Calculated properties

compound & space group & system & functional & remark & result & lab value \\
\hline
chalcopyrite CdGeP$_{2}$ & - & biaxially strained by +2.4% in the (110) plane, cell otherwise fixed & HSE & - & strong-absorption onset (α = 10 μm⁻¹) 2.439 eV; optical reflectivity at a wavelength of 589 nm 32.16 %; n(589 nm) 3.607; imaginary refractive index (589 nm) 0.207; n(193 nm) 1.908; imaginary refractive index (193 nm) 2.449 & unstrained CdGeP2 (chalcopyrite, I-42d): refractive index = 3.15 (at 10600 nm) \\
Ca2Ru3O8 & C2/m & - & GGA-PBEsol & - & cell volume per atom 12 A^3/atom & - \\
C$_{10}$H$_{6}$I$_{2}$N$_{2}$O$_{4}$ & No. 2 & - & r²SCAN+D4 & - & calculated smallest valence-to-conduction band gap at the same k-point 1.384 eV & - \\
Ga$_{5}$Ir$_{2}$Ba & No. 71 & - & HSE & - & N(E) within ~0.2 eV of E$_{F}$ 0.340 states/eV per atom & - \\
cubic perovskite PbCsCl$_{3}$ & - & - & GLLB-SC & - & calculated smallest valence-to-conduction band gap at the same k-point 3.586 eV & - \\
Al$_{4}$Ga$_{2}$InSc$_{3}$Sb$_{10}$ & No. 5 & - & r²SCAN & - & effective mass of electrons 0.39 m_e & - \\
Cd2HfN4Zr & Imma & Imma-ordered, unlike-pair fraction 62% & PET-OMAD-S (machine-learned potential) & - & transverse acoustic velocity v$_{T}$ in polycrystalline form 3.029 km/s; Debye temperature Θ$_{D}$ from the average sound velocity 436.5 K & - \\
Ga$_{2}$Ag$_{3}$ & No. 12 & - & GGA-PBEsol & - & cell volume per atom 18 A^3/atom & - \\
AlW$_{2}$C & No. 194 & - & HSE & - & cell volume per atom 13 A^3/atom & - \\
InCoTiHf & No. 99 & +2% strain applied along the [110] axis & SevenNet-l3i5 (machine-learned potential) & - & cell volume per atom 18 A^3/atom & - \\
ZrCaO$_{3}$ & No. 167 & - & GGA-PBEsol & without LO-TO splitting & highest phonon wavenumber at q = 0 (without LO–TO splitting) 784 cm-1 & - \\
GaFe & Pm-3m & - & r²SCAN & doubtful: it relaxed to a cell whose proportions differ from the given one's by over 8% & cell volume per atom 13 A^3/atom & GaFe (R-3m): volume = 13.33 Å³/atom (diffraction) \\
ZnRb$_{2}$Po$_{2}$ & No. 72 & - & GGA-PBEsol & - & calculated smallest valence-to-conduction band gap at the same k-point 1.235 eV & - \\
Pd$_{6}$PtCr & No. 123 & - & PET-OMat-S (machine-learned potential) & - & cell volume per atom 15 A^3/atom & - \\
YMg$_{2}$SbO$_{6}$ & No. 146 & - & r²SCAN & - & cell volume per atom 12 A^3/atom & - \\
Al$_{5}$Cu$_{6}$Ta & No. 65 & - & r²SCAN+rVV10+SOC & - & calculated band gap 0.0 eV & - \\
CuPtCo$_{2}$ & No. 47 & - & SOGGA & - & N(E) within ~0.2 eV of E$_{F}$ 1.092 states/eV per atom; Fermi-surface average of v$_{F}$ 2.650 10⁵ m/s; spin polarization near the Fermi level -69.95 %; maximum local spin moment 1.701 μ_B; E$_{MCA}$ (positive: easy axis, negative: easy plane) 0.306 meV/atom; magnetocrystalline anisotropy constant K (K > 0 for an easy axis) 4.137 MJ/m³ & - \\
CuNaSe & No. 67 & biaxially strained by +2% in the (001) plane, cell otherwise fixed & MACE-MPA-0 (machine-learned potential) & doubtful: it relaxed to a cell whose proportions differ from the given one's by over 8% & strain energy per atom 3.377 meV/atom; mean in-plane normal stress in the tension-positive convention 0.993 GPa & - \\
cubic V$_{3}$Si & - & +1% strain applied along the [110] axis & DFT-LDA & - & N(E) within ~0.2 eV of E$_{F}$ 1.532 states/eV per atom & - \\
Ga$_{2}$Ba$_{3}$Ge$_{2}$ & No. 71 & -2.4% biaxial strain parallel to (001) & DFT-LDA & - & N(E) within ~0.2 eV of E$_{F}$ 0.427 states/eV per atom & - \\
Sc$_{4}$TeSe$_{5}$ & No. 5 & - & MACE-MPA-0 (machine-learned potential) & - & heat of formation -1.6 eV per atom & - \\
Ti$_{2}$ZrPb$_{3}$O$_{9}$ & No. 6 & - & GGA-PBEsol & - & cell volume per atom 13 A^3/atom & - \\
Pd$_{8}$Mn & No. 139 & -1% biaxial strain parallel to (110) & HSE & - & cell volume per atom 15 A^3/atom & - \\
SnPtO4 & Cmmm & +1.5% biaxial strain in the (100) plane & r²SCAN & - & longest Pt–neighbour distance in the first coordination sphere 2.042 angstrom; perpendicular strain ε$_{⊥}$ along the (100) normal -0.496 % & - \\
InAlO3 & R3c & -0.5% biaxial strain in the (0001) plane & r²SCAN & - & effective mass of electrons 0.32 m_e & - \\
CBrN & No. 129 & 0.5 GPa & PBEsol+D3(BJ) & - & cell volume per atom 20 A^3/atom & - \\
SrPdFeP2 & F222 & on the lattice of SrPdFeAs2 & GGA-PBEsol & - & N(E) within ~0.4 eV of E$_{F}$ 0.546 states/eV per atom; maximum local spin moment 2.133 μ_B & - \\
Rb4Te3Se & Pm & +1.5% biaxial strain in the (001) plane & HSE & - & calculated band gap 1.7 eV & - \\
Sn$_{2}$NbTa$_{3}$Se$_{12}$ & No. 1 & - & r²SCAN & doubtful: the gap is so narrow that the bands may be inverted & direction-averaged hole mass m$_{h}$ (harmonic mean) 0.310 m_e & - \\
Ga$_{2}$Ir$_{3}$Fe & No. 123 & +1% biaxial strain parallel to (110) & r²SCAN & - & net magnetic moment μ 0.7 μB/atom & - \\
Fe2PtB2 & P4/mbm & on the lattice of Fe2NiB2 & HISS & - & N(E) within ~0.2 eV of E$_{F}$ 0.227 states/eV per atom; spin polarization near the Fermi level -11.85 %; maximum local spin moment 2.644 μ_B & - \\
beta-Li$_{3}$N & - & shear strain of +1.5% between the [11$\bar{2}$0] and [1$\bar{1}$00] directions & DFT-LDA & - & effective mass of electrons 0.32 m_e & - \\